- monoclinic GaAlTe4 [Cm, #8]: HSE06+D3 mean atomic volume 29.5 Å³/atom
- InTiO3 [P-31m]: DFT-r2SCAN mean atomic volume 15.6 Å³/atom
- hexagonal LiSnP [P63mc, #186]: DFT-r2SCAN mean atomic volume 22.6 Å³/atom
- tetragonal CaNbO2N [I4cm, #108]: DFT-r2SCAN mean atomic volume 12.4 Å³/atom
- NbSb [Cmcm]: r2SCAN+rVV10 mean atomic volume 21.8 Å³/atom
- MgCu2-type CaAl2: DFT-r2SCAN mean atomic volume 21.2 Å³/atom; vs experimental value: volume = 21.49 Å³/atom (diffraction)
- tetragonal Cd2NF [I41/amd, #141]: r2SCAN+rVV10 mean atomic volume 14.2 Å³/atom
- Li4AgH3 [R-3m]: vdW-DF3-opt2 mean atomic volume 10.0 Å³/atom